According to vdW-DF-cx, rhombohedral Bi$_2$FeAlO$_6$ in R3, No. 146 (+3% biaxial strain in the (0001) plane) (remark: not the ground state; doubtful) has a hole mass (harmonic mean over directions) of 4.393 m_e.
According to HSE06@PBE, wurtzite ZnS in P63mc (-2.4% biaxial strain in the (11-20) plane) has a calculated band gap of 3.31 eV. Experimentally, unstrained ZnS (2H, P63mc) has a band gap of 3.91 eV (2 K, gap at Gamma).
According to SevenNet-0 (machine-learned potential), tetragonal HfW$_2$ZrN$_2$ in P4mm, No. 99 (remark: doubtful: it relaxed to a cell whose proportions differ from the given one's by over 8%) has an elastic constant C44 of 48.56 GPa, a Poisson's ratio (Hill average) of 0.314, a longitudinal speed of sound in a polycrystal of 3.825 km/s, a transverse speed of sound in a polycrystal of 1.993 km/s and an elastic Debye temperature of 275.9 K.
According to GGA-PBE, orthorhombic HfZr$_3$CN$_3$ in Amm2, No. 38 (-3.6% uniaxial strain along [001]) has a volume of 12.0 Å³/atom.
According to SevenNet-l3i5 (machine-learned potential), trigonal Au$_2$SrSnO$_4$ in P$\bar{3}$m1, No. 164 (+3.6% biaxial strain in the (10-10) plane) has a volume of 18.2 Å³/atom.
According to GGA-PBEsol, perovskite MgGeO3 in Pnma (+3% uniaxial strain along [001], other dimensions held) has an energy relative to the unstrained cell of 8.101 meV/atom and a uniaxial stress, positive in tension of 9.600 GPa.
At the SevenNet-l3i5 (machine-learned potential) level, Ag3SbO3 in I-43m shows a formation energy of -0.44 eV/atom.
At the rev-vdW-DF2 level, In4C2Sn in R3m (+4.5% biaxial strain in the (0001) plane) shows a density of states within about 0.2 eV of the Fermi level of 0.360 states/eV per atom and a mean in-plane stress, positive in tension of 4.760 GPa.
At the HSE03 level, fluorite PrO$_2$ in Fm$\bar{3}$m, No. 225 (at 12 GPa) shows a magnetic moment of 0.33 μB/atom.
According to mBJ, trigonal Cd$_2$BeS$_2$Se in P3m1, No. 156 has a hole mass (harmonic mean over directions) of 0.523 m_e.
According to r²SCAN, TlSe-type InGaSe2 in I4/mcm (+0.75% biaxial strain in the (110) plane) has a strain normal to the (110) plane of -0.626 %.
At the PET-OMat-S (machine-learned potential) level, rhombohedral KPd$_2$O$_3$ in R$\bar{3}$m, No. 166 (-0.5% biaxial strain in the (0001) plane) shows an energy relative to the unstrained cell of 0.416 meV/atom and a mean in-plane stress, positive in tension of -0.772 GPa.
At the r²SCAN level, monoclinic Hf$_2$V$_2$Si$_3$Ge in Pm, No. 6 (+1.6% biaxial strain in the (001) plane) (remark: doubtful) shows an energy relative to the unstrained cell of 6.402 meV/atom.
According to GFN1-xTB (tight binding), monoclinic Ga$_3$AlPAs$_3$ in Cm, No. 8 (+1.6% biaxial strain in the (010) plane) has an energy relative to the unstrained cell of 4.021 meV/atom and a mean in-plane stress, positive in tension of 1.774 GPa.
According to DFT-LDA, rhombohedral InGa$_3$O$_6$ in R3, No. 146 (+1.5% biaxial strain in the (0001) plane) has a strain normal to the (0001) plane of -1.263 %.
At the GGA-PBE level, tetragonal BaCo$_2$As$_2$ in I4/mmm, No. 139 (+3% biaxial strain in the (001) plane) shows a density of states within about 0.2 eV of the Fermi level of 0.700 states/eV per atom, a spin polarisation near the Fermi level of 29.18 % and a largest spin moment on one atom of 0.500 μB.
According to CHGNet 0.3.0 (machine-learned potential), orthorhombic TaW in Cmmm, No. 65 (-2.4% biaxial strain in the (100) plane) has a lowest optical phonon at the zone centre (negative if imaginary) of 52.17 cm⁻¹.
At the GGA-PBE level, monoclinic Al$_3$SbAs$_2$O$_{12}$ in C2, No. 5 shows a density of 3.313 g/cm³, a mean distance to the nearest neighbour of 1.738 Å, a lattice constant a of 9.132 Å, a lattice constant b of 5.131 Å, a lattice constant c of 11.65 Å and a β of the conventional cell of 90.07 °.
According to MACE-MPA-0 (machine-learned potential), monoclinic HfZrO$_4$ in Pc, No. 7 (+2.25% biaxial strain in the (010) plane, other dimensions held) has an energy relative to the unstrained cell of 18.20 meV/atom and a mean in-plane stress, positive in tension of 10.83 GPa.
At the GGA-PBE level, rhombohedral Y$_3$Pd$_4$ in R$\bar{3}$, No. 148 (at 4 GPa) shows a volume of 20.1 Å³/atom.
At the GGA-PBE level, cubic CsKPtF$_6$ in F$\bar{4}$3m, No. 216 (+2% uniaxial strain along [111]) shows an energy relative to the unstrained cell of -0.060 meV/atom and a uniaxial stress, positive in tension of -0.074 GPa.
According to vdW-DF-C09, trigonal MgSnN$_2$ in P3m1, No. 156 (on the lattice of MgGeN2) (remark: without LO-TO splitting) has a highest zone-center phonon of 744 cm-1.
According to MACE-MPA-0 (machine-learned potential), trigonal Co$_5$Cu in P$\bar{3}$m1, No. 164 has a shear modulus (Hill average) of 91.01 GPa, a Young's modulus (Hill average) of 235.4 GPa, an elastic constant C11 of 343.4 GPa, an elastic constant C12 of 132.3 GPa, an elastic constant C13 of 98.46 GPa and an elastic constant C33 of 364.8 GPa.
According to GGA-PBE, rock-salt AgCl in Fm-3m has a lattice constant a of 5.606 Å, a density of 5.404 g/cm³, a mean distance to the nearest neighbour of 2.803 Å, a shortest distance from Ag to its first shell of neighbours of 2.803 Å and a longest distance from Ag to its first shell of neighbours of 2.803 Å. As measured, AgCl (Fm-3m) has a = 5.55 Å and a density of 5.5 g/cm³ (specific gravity).
According to GFN1-xTB (tight binding), rhombohedral Bi2Se3 in R-3m has an elastic constant C44 of 15.24 GPa and a Poisson's ratio (Hill average) of 0.329.
According to r²SCAN, BiRuO3 in R3c has a volume of 12.1 Å³/atom.
At the HSE level, rhombohedral Mg$_2$SnSiO$_6$ in R3, No. 146 (on the lattice of Mg2GeSiO6) shows a calculated smallest direct gap of 5.767 eV.
At the AM05 level, orthorhombic ZrTiSe$_4$ in Pmmn, No. 59 (remark: doubtful: the gap is so narrow that the bands may be crossed or inverted) shows a calculated smallest direct gap of 0.250 eV.
At the DFT-LDA level, CuAu-I ordered InGaAs2 in P-4m2 (remark: doubtful: the run may have ended in a false, metastable or unconverged electronic or spin state) shows a longitudinal speed of sound in a polycrystal of 4.406 km/s, a transverse speed of sound in a polycrystal of 2.394 km/s and an elastic Debye temperature of 271.4 K.
According to GGA-PBE, orthorhombic WMoGeSi$_3$ in Amm2, No. 38 (-0.75% uniaxial strain along [010]) has a lattice constant a of 4.607 Å, a lattice constant b of 4.565 Å, a lattice constant c of 7.978 Å, a density of 8.643 g/cm³, a mean distance to the nearest neighbour of 2.620 Å and a shortest distance from Ge to its first shell of neighbours of 2.640 Å.
At the HSE level, Mg2SSe in P3m1 shows a calculated smallest direct gap of 3.758 eV.
At the rSCAN level, orthorhombic Pb$_2$GeSn in Pmm2, No. 25 (remark: doubtful: it includes the strain energy of another functional's geometry) shows a formation energy of 0.17 eV/atom.